| Compound | Symmetry | Case | Functional | Remark | Result | measured |
|---|---|---|---|---|---|---|
| titanium(III) nitride | - | - | PBEsol | - | E_form -1.94 eV/atom | formation enthalpy = -334 kJ/mol, or -1.73 eV/atom |
| perovskite KNiF3 | Pm-3m | - | r²SCAN+D4 | - | theoretical Eg 3.25 eV | band gap = 6.2 eV (cubic perovskite, approximate value) |
| KPb2Cl5 | P21/c | - | r²SCAN+D3 | it relaxed far from the starting structure | cell volume per atom 27.1 Å3/atom | volume = 27.44 Å³/atom (diffraction) |
| orthorhombic yttrium barium cuprate | - | - | PBE | - | net magnetization 0.00 μ_B/atom | - |
| 2-manganese tetraphosphide | P-1 | - | optB86b-vdW | - | spin moment at the Mn site 0.00 μB | - |
| orthorhombic CdTbCsSe3 | Cmcm | - | BLYP | - | E_form -1.42 eV/atom | - |
| rhombohedral gallium(III) fluoride | - | r2SCAN-optimized structure | QSGW with the vertex | - | theoretical min. direct gap 11.74 eV | band gap = 9.8 eV |
| monoclinic rhodium monosilicide | P2_1/c | - | optB88-vdW | - | cell length a 4.622 Å; unit-cell edge length b 4.585 Å; c-axis length 5.665 Å; beta 114.43 degrees | a = 4.589, b = 4.573, c = 5.524 Å (powder, on the paper's own axes) |
| CrSb2 | Pnnm | - | LDA | - | E_form 0.12 eV/atom | - |
| alpha-tin(II) selenide | Pnma | - | revPBE+D3 | - | shear modulus (isotropic average) 25.5 GPa; effective isotropic Young modulus Y 62.6 GPa; isotropic Poisson ratio ν 0.229; elastic stiffness c11 84.0 GPa; elastic stiffness c12 14.0 GPa; elastic stiffness c13 17.4 GPa | shear modulus = 9.7 GPa (ultrasonic pulse echo), Young's modulus = 39 GPa (α), Poisson's ratio = 0.37 (ultrasonic pulse echo) |
| monoclinic manganese thiophosphate | C2/m | - | HSEsol | - | theoretical min. direct gap 3.00 eV | band gap = 2.94 eV (layered MPS3 structure, 5 K, optical) |
| monoclinic V2Ba2Te2O11 | P2_1/m | - | AM05 | - | theoretical Eg 3.24 eV | - |
| orthorhombic Sn2ZnNa2S6 | Fdd2 | - | vdW-DF2 | - | cell length a 13.387 Å; unit-cell edge length b 24.502 Å; c-axis length 7.417 Å | a = 12.951, b = 23.58, c = 7.285 Å (293 K, diffraction, on the paper's own axes) |
| half-Heusler titanium nickel stannide | - | - | r²SCAN0 | - | shear modulus (isotropic average) 83.7 GPa; effective isotropic Young modulus Y 212 GPa; isotropic Poisson ratio ν 0.265; elastic stiffness c11 268 GPa; elastic stiffness c12 91.5 GPa; elastic stiffness c13 91.5 GPa | shear modulus = 67.5 GPa (half-Heusler, isotropic polycrystal, printed as c44, RUS), Young's modulus = 171.6 GPa, Poisson's ratio = 0.271 (half-Heusler, polycrystal, hot-pressed) |
| tetragonal Ag2KPS4 | I-42m | - | r²SCAN-L | - | E_form -0.57 eV/atom | - |
| V6O13 | C2/m | - | r²SCAN+U | - | E_form -2.40 eV/atom | formation enthalpy = -4455 kJ/mol |